First-principles data

At the r2SCAN level, a neutral vacancy on the Cr sublattice in CrCuAl2 (#123) (32 atoms per supercell, pure elements as reference) shows a formation energy of 0.21 eV.
According to HSE06, Zr4InSiC2 (P-6m2) has a density of electronic states g(E) within roughly 0.2 eV on either side of the Fermi level of 0.302 states/eV per atom.
According to PBEsol, Cd substituting for Cu in CaCuO2 (P4/mmm) (12.5% Cd) has a density of electronic states g(E) within roughly 0.4 eV on either side of the Fermi level of 0.158 states/eV per atom.
According to PBEsol, Zr2NbRh (#123) has a minimum optical phonon frequency ω_min at the Γ point (imaginary modes negative) of 117.8 cm⁻¹.
At the HSE06 level, a (100) slab of ordered In0.8Al0.2N (#119) (d_slab = 6.9 Å) (remark: doubtful: the cells may differ in a second way, such as a distortion that only some of them made, so their differences needn't come from the stated change) shows a calculated VBM–CBM gap of 1.44 eV.
At the BLYP level, a Nb-for-Ti substitution in tetragonal SrTiO3 (1 of 8 replaced) shows a calculated largest gap near E_F of 2.021 eV and a calculated energy of the lowest unoccupied state relative to the highest occupied state of 0.000 eV. Experimentally, SrTiO3 (perovskite, I4/mcm) has a band gap of 3.25 eV (single crystal, 8 K, time-gated photoluminescence).
According to r2SCAN, a (001) surface slab of Pt3AgCu8 (~13 Å slab cut parallel to {111} of the cubic parent structure, with Ir occupying the outermost Cu sites) (remark: doubtful: the cells may differ in a second way, such as a distortion that only some of them made, so their differences needn't come from the stated change) has an electron work function of 5.57 eV.
According to r2SCAN, a (010) slab of Ca2CdBi2 (#36) (d_slab = 17.5 Å) has an EA of 2.69 eV.
At the PBE0 level, Rb3WO3F3 (#146) shows a calculated largest gap near E_F of 6.996 eV and a calculated energy of the lowest unoccupied state relative to the highest occupied state of 6.996 eV.
According to r2SCAN, Se substituting for At (2-fold site) in a sheet of LaAt3 (1 in 24) has an a-axis lattice constant of 4.505 Å, a lattice parameter b of 10.40 Å, a vertical height h between the lowest and highest atoms of 5.059 Å, an average distance from the dopant site to its 2 nearest neighbors of 2.838 Å and a per-atom area change ΔA/A_0 of -0.995 %.
At the GAM level, a (110) slab of Ti3Au5 (#123) (d_slab = 12.0 Å) shows an electron work function of 4.45 eV.
According to HSE06, neutral antisite Mg on the Sn sublattice (site 1 of 2) in CsRbMgSn (#38) (calculated in a cell of 32 atoms) (remark: doubtful) has a calculated largest gap near E_F of 0.217 eV and a calculated energy of the lowest unoccupied state relative to the highest occupied state of 0.217 eV.
At the PBEsol level, a freestanding sheet of RhPoBr shows a VBM depth below vacuum of 5.01 eV.
According to SevenNet-0 (machine-learned potential), TiRuCoAl (#216) has an atomic volume of 13.4 Å³ per atom.
At the SevenNet-0 (machine-learned potential) level, YSc2InN4 (#12) shows a G_Hill of 87.32 GPa, a VRH Young's modulus of 223.5 GPa, a Poisson's ratio ν_H in the Hill approximation of 0.280, a polycrystalline P-wave velocity of 7.062 km s⁻¹, a transverse elastic wave velocity in the polycrystal of 3.905 km s⁻¹ and a Debye temperature from elastic constants of 555.6 K.
According to r2SCAN, Na2CaMgBr6 (#146) has a hole effective mass (harmonic mean over directions) of 1.023 m_0.
At the PBEsol level, the (010) surface of CdHgZn2Te4 (Cm) (11.1 Å film) shows a surface energy σ of 0.22 J/m2.
According to LDA, a neutral B interstitial in V15Al (Pm-3m) (32-atom cell, V-rich) (remark: doubtful: it includes the strain energy of another functional's geometry) has a formation energy of -0.03 eV.
At the HSE06 level, a (001) film of RbNaMgO2 (about 9 Å thick (on the ordered crystal's own axes), with Cs for the outermost Rb) shows an EA of 1.17 eV.
According to MS-B86bl, a Cu-for-Co substitution in B2 CoSi (1 of 16 replaced) (remark: doubtful: it includes the strain energy of another functional's geometry) has a ΔE_sub of 1.97 eV.
At the HSE12 level, a (010) slab of ordered ZnS0.4Se0.2Te0.4 (#8) (d_slab = 4.0 Å) shows an EA of 2.67 eV.
At the HSE06 level, W2TiMoTe8 (#187) shows a density of electronic states g(E) within roughly 0.4 eV on either side of the Fermi level of 0.124 states/eV per atom.
According to r2SCAN, a neutral Si vacancy (4-fold site) in La2Ni4GaSi3 (P-4m2) (30-atom cell) has a mean outward relaxation of the nearest neighbours around the defect of 0.149 Å and a maximum displacement of a host atom from its unrelaxed position of 0.160 Å.
At the r2SCAN level, Zr6CN (#163) shows a density of electronic states g(E) within roughly 0.4 eV on either side of the Fermi level of 0.815 states/eV per atom.